CrFeTe₂ (P-3m1, trigonal) / SevenNet-l3i5 (machine-learned potential) / volume 20.5 Å³/atom
Pu2C3-type La₂C₃ / PET-OMat-S (machine-learned potential) / volume 17.0 Å³/atom [lab value: volume 17.14 Å³/atom (diffraction)]
CuGaSSe (P3m1), -1.5% uniaxial strain along [0001] / DFT (PBEsol) / volume 20.1 Å³/atom
W₃MoO₁₂ (P4mm, tetragonal), pressurized to 8 GPa / SevenNet-0 (machine-learned potential) / volume 13.9 Å³/atom
GeC (P6₃/mmc, hexagonal) / DFT (LDA) / volume 17.2 Å³/atom
FePtPdNi (Pmmm, orthorhombic), (001) in-plane biaxial strain of -2.4% / MACE-MPA-0 (machine-learned potential) / volume 13.4 Å³/atom
W₂SSe₃ (P3m1, trigonal), -1% uniaxial deformation along [1-100] / PBE+D3(BJ) / volume 19.0 Å³/atom
HfZrTiSiO₈ (I-4m2, tetragonal), (110) in-plane biaxial strain of +1% / DFT (PBE) / volume 11.9 Å³/atom